Within r²SCAN, intrinsic part, bands filled at 300 K, BaBi3 (Pm-3m) is found to have a r2SCAN spin Hall conductivity with spin polarization parallel to the spin current of 0 ħ/e S/cm and an intrinsic spin Hall conductivity calculated with r²SCAN of 530 ħ/e S/cm. Within r²SCAN+rVV10, GaC3NH12 (R3m) is found to have a net magnetic moment μ of 0.00 μB per atom. Ga3AlN4 (Pm) was studied in Boltzmann equation in the hybrid HSE06, where its coherence (tunnelling) conductivity normalised to total κL at 300 K (HSE06 + BTE) equals 0.05 %, its κL,max/κL,min at 300 K (HSE06, BTE) equals 1.30, its smallest eigenvalue of κ_lat (HSE06, phonon BTE, T = 300 K) equals 128.55 W/mK, its mode-averaged relative phonon linewidth ⟨Γ/ω⟩ (HSE06 + BTE, 300 K) equals 0.30 % and its orientation-averaged phonon thermal conductivity at 300 K calculated with the HSE06 hybrid functional equals 143.6 W/mK. KHgCl3 (Pnma) was studied in r²SCAN+rVV10, where its ρ equals 3.90 g/cm³, its energy relative to the most stable decomposition products equals 53 meV/atom and its cohesive energy Ec equals 2.53 eV atom⁻¹. a (1 1 1)-oriented Y3ZrO surface (P4/mmm) was studied in r²SCAN+rVV10, where its workfunction equals 3.65 eV. Within r²SCAN, Sr2Rh3Sn (R-3m) is found to have a computed bandgap of 0.00 eV. Ca3Ir4Si4 (I-43m) was studied in r²SCAN, where its shear modulus G equals 60 GPa and its Young's modulus of elasticity equals 158 GPa. In the lab, Li2AgIn (F-43m) shows a volume of 17.74 Å³/atom (diffraction). Li2AgIn (F-43m) was studied in r²SCAN, where its cell volume per atom equals 17.5 Å³/atom. Within HSE, PtGeS (Pca21) is found to have a computed direct band gap of 2.01 eV. MgAuIn (F-43m) was studied in the Boltzmann equation for a metal (r²SCAN, scaled by Ziman's formula, with PBEsol's spin-orbit correction), where its Ziman resistivity ρe-ph at T = 77 K (r²SCAN plus SOC correction, if any) equals 1.20 μΩ cm. Within r²SCAN+rVV10, a (1 1 0)-oriented Sr3La(CN2)2F5 surface (Cm) is found to have a specific surface energy of 0.87 J/m^2. Within HSE06+D3, (CH3NH3)2CdI4 (Cmce) is found to have a cell volume per atom of 16.9 Å³/atom. GdNbO4 (C2/c) was studied in r²SCAN, where its shear modulus G equals 59 GPa and its Young's modulus of elasticity equals 156 GPa. Within r²SCAN, BaSrZrNbO6 (P4mm) is found to have a net magnetic moment μ of 0.00 μB per atom. PbSn3O8 (P3221) was studied in G0W0@r²SCAN (with r²SCAN's spin-orbit coupling added), where its computed direct bandgap Eg,dir (G0W0 with SOC) equals 2.97 eV and its computed offset of the smallest direct gap above the band gap in G0W0 with SOC equals 0.00 eV. Within r²SCAN+rVV10, Sc2Ni2Cu (Immm) is found to have a cell volume per atom of 15.1 Å³/atom. Within r²SCAN+U, La2Cu2O5 (Pbam) is found to have a compression modulus of 133 GPa. a (1 0 0)-oriented MgSn2O5 surface (Cmcm) was studied in r²SCAN, where its specific surface energy equals 0.98 J/m^2. Within strained cells' stresses (r²SCAN+rVV10), BiInS3 (P21/m) (temperature: 600, bands: hse06, carriers: electrons, doping: 19) is found to have a P-wave modulus M as provided to AMSET of 71 GPa. Fe3Pd (Fm-3m) was studied in r²SCAN, where its maximum local magnetic moment equals 3.17 μ_B, its μ0M equals 2.09 T, its absolute DOS spin polarization at EF equals 57 % and its energy of the lowest non-ferromagnetic order relative to the ferromagnetic state equals 171 meV per magnetic atom. Within r²SCAN, a (2 2 1)-oriented Ta5Mn3 surface (P-4m2) is found to have a specific surface energy of 2.57 J/m^2. ScMn6Si6 (P6/mmm) was studied in r²SCAN, where its computed bandgap equals 0.00 eV. Within HSE06+D3, ZnIn2SnP4 (I-42m) is found to have a cell volume per atom of 23.3 Å³/atom. Ca2Ti3O8 (C2/m) was studied in r²SCAN+U, where its cell volume per atom equals 12.3 Å³/atom. a (11-20)-oriented BiAsTeSe2 surface (R3m) was studied in r²SCAN+rVV10, where its specific surface energy equals 0.52 J/m^2. NaBaNb2O6 (P4/mmm) was studied in r²SCAN, from the Fermi surface, where its ⟨ωp⟩ equals 3.73 eV. Within r²SCAN, HfZr5N6 (C2/m) is found to have an E_f of -1.94 eV atom⁻¹. Within the Boltzmann equation for a metal (r²SCAN, scaled by Ziman's formula, with PBEsol's spin-orbit correction), PtBe2 (Fddd) is found to have a Ziman resistivity ρe-ph at T = 77 K (r²SCAN plus SOC correction, if any) of 2.02 μΩ cm. Within GGA-PBEsol, TaSn2 (Fddd) is found to have a lowest principal resistivity ρ_min at 300 K (phonon scattering only) of 47.10 μΩ cm, a ρ_max/ρ_min over crystal directions of 1.46, a phonon contribution to the electrical resistivity at 77 K (Ziman formula) of 11.00 μΩ cm, a temperature coefficient of the phonon-limited resistivity at 300 K of 0.345 % per K, an electron momentum relaxation time at 300 K (Drude model) of 6.9 fs and a plasma frequency (PBEsol) of 3.64 eV. IrSbS (Pca21) was studied in r²SCAN, where its net magnetic moment μ equals 0.00 μB per atom. In the lab, Ni2O3 (phase not stated) shows a density of 4.83 g/cm³. Within r²SCAN, Ni2O3 (R-3c) is found to have a ρ of 6.17 g/cm³, a cohesive energy Ec of 4.63 eV atom⁻¹ and an electronic density of states at the Fermi level N(EF) of 0.32 per eV per atom. When LiPN2 (I-42d) is measured, the volume is 9.31 Å³/atom (diffraction). Within HSE06+D3, LiPN2 (I-42d) is found to have a cell volume per atom of 8.9 Å³/atom.